SSe5Sn2Ti (#156), +1.5% uniaxial strain along [11-20] by DFT (LDA) -> cell volume per atom 22.8 Å³ per atom
PdTiZn2 (#123), -0.8% biaxial strain in the (100) plane by MACE-MPA-0 (machine-learned potential) -> cell volume per atom 15.1 Å³ per atom
ordered Rb0.5K0.5Cl (#123), -1.6% uniaxial strain along [001] by PBE+SOC -> cell volume per atom 29.5 Å³ per atom
alpha-elemental chromium by MACE-MPA-0 (machine-learned potential) -> cell volume per atom 11.8 Å³ per atom; vs experiment: volume 11.99 Å³/atom (diffraction)